Rb2CrCl4 (I4/mmm): theory against experiment

Volume. Measurements give 29.78 Å³/atom (diffraction). Calculations give 27.63 Å³/atom with DFT-PBEsol, 29.62 Å³/atom with SevenNet-0 (machine-learned potential), 28.04 Å³/atom with r2SCAN+rVV10, 28.19 Å³/atom with r2SCAN+U+rVV10, 30.11 Å³/atom with DFT-HSE06, 29.09 Å³/atom with r2SCAN+U, 28.2 Å³/atom with vdW-DF-cx, 29.78 Å³/atom with HISS, 29.7 Å³/atom with PET-OMat-S (machine-learned potential), 29.68 Å³/atom with MACE-MPA-0 (machine-learned potential) and 28.85 Å³/atom with DFT-r2SCAN.

Lattice constant a. Measurements give 5.142 Å (K2NiF4 type, powder, 293 K, neutron diffraction). Calculations give 5.036 Å with DFT-r2SCAN.

Curie temperature. Experiment gives 57 K (K2NiF4 type, varies with sample preparation) and 52 K (K2NiF4 type). Calculations give 279 K with DFT-r2SCAN.

Lattice constant c. Experiment gives 15.769 Å (K2NiF4 type, powder, 293 K, neutron diffraction). Calculations give 15.92 Å with DFT-r2SCAN.